{"compound": "CsKI2", "space_group": "R-3m", "system": "at 2 GPa", "method": "DFT (r2SCAN)", "theoretical smallest direct gap [eV]": 4.881}
{"compound": "BeZnS2", "space_group": "R3m", "method": "AM05", "theoretical smallest direct gap [eV]": 3.476}
{"compound": "ScGaAl2N4", "space_group": "P-42m", "system": "+0.8% biaxial strain in the (001) plane", "method": "B3LYP", "theoretical smallest direct gap [eV]": 5.147}
{"compound": "ordered Si0.5Ge2.5N4", "space_group": "Pm", "system": "+1.5% uniaxial strain along [001]", "method": "DFT (PBEsol)", "theoretical smallest direct gap [eV]": 2.380}
{"compound": "Ga5AlN6", "space_group": "P3m1", "system": "-1.2% biaxial strain in the (10-10) plane", "method": "DFT (PBE)", "theoretical smallest direct gap [eV]": 2.045}
{"compound": "Ti2N2O", "space_group": "Cmc2_1", "method": "GW (G0W0 from PBE)", "theoretical smallest direct gap [eV]": 3.596}
{"compound": "ScGaN2", "space_group": "R-3m", "system": "at 12 GPa", "method": "DFT (PBEsol)", "theoretical smallest direct gap [eV]": 2.890}
{"compound": "Y2ScInN4", "space_group": "R3m", "method": "DFT (PBE)", "theoretical smallest direct gap [eV]": 1.526}
{"compound": "InSc2AlN4", "space_group": "P-4m2", "method": "GW (G0W0 from PBE)", "theoretical smallest direct gap [eV]": 2.558}
{"compound": "α-cristobalite-like CO2", "space_group": "P41212", "system": "-2.4% biaxial strain in the (001) plane", "method": "DFT (LDA)", "theoretical smallest direct gap [eV]": 6.663}
{"compound": "W3ZrS4Se4", "space_group": "P-6m2", "system": "+1.2% biaxial strain in the (0001) plane", "method": "GFN1-xTB (tight binding)", "remark": "doubtful: it relaxed to a cell whose proportions differ from the given one's by over 8%", "theoretical smallest direct gap [eV]": 0.451}
{"compound": "SrSe (strontium monoselenide)", "space_group": "Fm-3m", "system": "on the lattice of SrS", "method": "GW (G0W0 from PBE)", "theoretical smallest direct gap [eV]": 3.942, "experiment": "unstrained SrSe (NaCl structure, Fm-3m): smallest direct gap = 4.47 eV (2 K, at X)"}
{"compound": "La2S2Te", "space_group": "I4/mmm", "system": "at 6 GPa", "method": "GW (G0W0 from PBE)", "theoretical smallest direct gap [eV]": 1.395}
{"compound": "α-germanium(II) selenide", "method": "HSE06@PBE", "theoretical smallest direct gap [eV]": 1.453, "experiment": "smallest direct gap = 1.21 eV (orthorhombic layered, 300 K, photoreflectance)"}
{"compound": "Ge2As2Te5", "space_group": "P-3m1", "system": "+2.4% biaxial strain in the (0001) plane", "method": "rVV10", "theoretical smallest direct gap [eV]": 0.345}
{"compound": "CaO (burnt lime)", "system": "2D slab", "method": "hybrid DFT (HSE06)", "theoretical smallest direct gap [eV]": 3.585}
{"compound": "rock-salt lithium bromide", "system": "+5.4% shear strain between [001] and [110]", "method": "GW (G0W0 from PBE)", "theoretical smallest direct gap [eV]": 6.938, "experiment": "unstrained LiBr (rock salt, Fm-3m): band gap = 7.6 eV (mostly low-temperature values)"}
{"compound": "ordered Ge0.5Si0.5O2", "space_group": "F-43m", "method": "HSE06@PBE", "theoretical smallest direct gap [eV]": 6.203}
{"compound": "Cu2S", "space_group": "Pn-3m", "system": "+1.5% biaxial strain in the (001) plane", "method": "r2SCAN+D4", "theoretical smallest direct gap [eV]": 1.457, "experiment": "Cu2S (γ (chalcocite), P21/c): smallest direct gap = 1.83 eV (film, 300 K, transmission and reflection)"}
{"compound": "SnPBr", "space_group": "P3m1", "method": "HSE06@PBE", "theoretical smallest direct gap [eV]": 1.764}
{"compound": "Rb2NaAgTi2O6", "space_group": "C2", "method": "DFT (r2SCAN)", "theoretical smallest direct gap [eV]": 2.847}
{"compound": "Sr2ZrTiO6", "space_group": "P4/mmm", "method": "DFT (PBE)", "theoretical smallest direct gap [eV]": 2.420}
{"compound": "WMoO6", "space_group": "P4cc", "system": "-1.5% biaxial strain in the (100) plane, other dimensions held", "method": "PBE0@PBE", "theoretical smallest direct gap [eV]": 3.097}
{"compound": "ordered WS1.5Se0.5", "space_group": "Imm2", "method": "LAK", "theoretical smallest direct gap [eV]": 1.446}
{"compound": "Sr2TiSnO6", "space_group": "I4/m", "method": "DFT (PBE)", "theoretical smallest direct gap [eV]": 2.795}
{"compound": "Y2AlN3", "space_group": "P-3m1", "system": "at 8 GPa", "method": "HSE06@PBE", "theoretical smallest direct gap [eV]": 2.554}
{"compound": "K2TaSbO6", "space_group": "P4/mmm", "system": "+3% uniaxial strain along [110], other dimensions held", "method": "HSE06@PBE", "theoretical smallest direct gap [eV]": 2.648}
{"compound": "SnSiC2", "space_group": "P-4m2", "method": "MS2", "theoretical smallest direct gap [eV]": 2.223}
{"compound": "HfZr2O6", "space_group": "P-3m1", "method": "DFT (r2SCAN)", "theoretical smallest direct gap [eV]": 4.268}
{"compound": "Au2GeS3", "space_group": "Cc", "method": "DFT (PBEsol)", "theoretical smallest direct gap [eV]": 0.273}
{"compound": "AlBN2", "space_group": "P-4m2", "system": "-1.2% biaxial strain in the (001) plane", "method": "LDA (VWN)", "theoretical smallest direct gap [eV]": 3.079}
{"compound": "CuGaI4", "space_group": "I-4", "method": "HSEsol", "theoretical smallest direct gap [eV]": 2.860}